Simulation summary

Nb$_2$SrCa$_3$O$_9$ in P-3m1 | DFT (LDA) | conduction-band effective mass 0.67 m0
ZrZnCu$_2$S$_2$Te$_2$ in Fmm2, at 4 GPa | DFT-PBEsol (remark: without LO-TO splitting) | highest-frequency Γ mode without LO–TO splitting 423 cm^-1
Sn3As2P in C2/m | r2SCAN+rVV10 | conduction-band effective mass 0.09 m0
PtTa in Cmcm, -1.5% biaxial strain in the (010) plane | EAM (force field) | energy difference ΔE with respect to the unstrained lattice 6.626 meV atom⁻¹ | mean biaxial stress (tension positive) -4.213 GPa
YMg$_2$As$_2$ in P-3m1 | DFT (LDA) (remark: without LO-TO splitting) | highest-frequency Γ mode without LO–TO splitting 293 cm^-1
Al$_4$NP$_2$As in P-4m2 | DFT-r2SCAN | average volume per atom 18 Å³ per atom
Ni$_3$Mn in R-3m | DFT-r2SCAN | net magnetic moment μ 1.4 Bohr magnetons per atom [lab value: Ni3Mn (phase not stated): saturation moment per atom = 1.02 μB]
AuGeTe$_4$ in C2/m, -2.4% biaxial strain in the (010) plane | DFT-HSE06 | electronic DOS in a window of about ±0.2 eV centered on the Fermi energy 0.410 states/eV per atom | energy difference ΔE with respect to the unstrained lattice 5.607 meV atom⁻¹ | mean biaxial stress (tension positive) -0.840 GPa
LuFrTe$_2$ in P6$_3$/mmc | DFT-PBEsol | conduction-band effective mass 0.40 m0
Ti$_3$ZrC$_2$ in Pm | DFT (LDA) | calculated energy band gap 0.0 eV
calcium thioaluminate in R-3m | evGW0@r2SCAN | calculated smallest valence-to-conduction band gap at the same k-point 3.672 eV [lab value: CaAl2S4 (Fddd): optical gap = 4.83 eV (at 13 K, by optical absorption, on a single crystal)]
InAg$_2$PdCo in P3m1, +2.4% biaxial strain in the (0001) plane | DFT-r2SCAN | calculated energy band gap 0.0 eV